| Compound | Symmetry | System | Functional | Remark | Highest zone-center phonon [cm⁻¹] | lab value |
|---|---|---|---|---|---|---|
| V2MoCr | F-43m | +3% biaxial strain in the (001) plane, other dimensions held | hybrid DFT (HSE06) | without LO-TO splitting | 299 | - |
| CaIn2PbBr6 | R3 | - | DFT (r2SCAN) | without LO-TO splitting | 182 | - |
| ordered Mg0.5Cd0.25Zn0.25Te | Pmm2 | [010], [100] shear strain component = +1.12% | DFT (r2SCAN) | without LO-TO splitting | 264 | - |
| CuF3 | C2/m | -0.8% (001) biaxial strain | HSE06+D3(BJ) | without LO-TO splitting | 533 | - |
| VNi2 | Cmcm | - | DFT (r2SCAN) | without LO-TO splitting | 287 | - |
| B7AlN8 | P3m1 | - | DFT (PBEsol) | without LO-TO splitting | 1255 | - |
| BaTiNiAs2 | I-4m2 | - | PET-OMat-S (machine-learned potential) | without LO-TO splitting | 296 | - |
| CsBr | R3m | - | PET-OMAD-S (machine-learned potential) | without LO-TO splitting | 87 | CsBr (Pm-3m): highest zone-centre phonon 76.39 cm⁻¹ (measured phonon dispersion) |
| CaBeSbH | P3m1 | - | DFT (PBEsol) | without LO-TO splitting | 1492 | - |
| AuAgCl6 | P312 | [0001], [1-100] shear strain component = +3.38% | MACE-MPA-0 (machine-learned potential) | without LO-TO splitting | 276 | - |
| Cd4MgHgSe5Te | Cm | - | DFT (r2SCAN) | without LO-TO splitting | 282 | - |
| CaMg3Bi2N6 | P1 | - | DFT (PBEsol) | without LO-TO splitting | 651 | - |